crystal	space group	case	measured	functional	theoretical band gap [eV]
Zr3Pd2Ni2Bi2P2	Pm	-	-	r²SCAN	0.00
C10H10Br4N2Pt	C2/m	on the lattice of C10H10Cl4N2Pt	-	evGW0@r²SCAN	2.73
Mo2VS4Se2	P3m1	-	-	r²SCAN+D3(BJ)	0.23
stibnite Sb2S3	Pnma	+0.75% biaxial strain in the (100) plane	unstrained Sb2S3 (orthorhombic stibnite, Pnma): band gap 1.7 eV (single crystal, optical absorption)	r²SCAN+D3(BJ)	1.46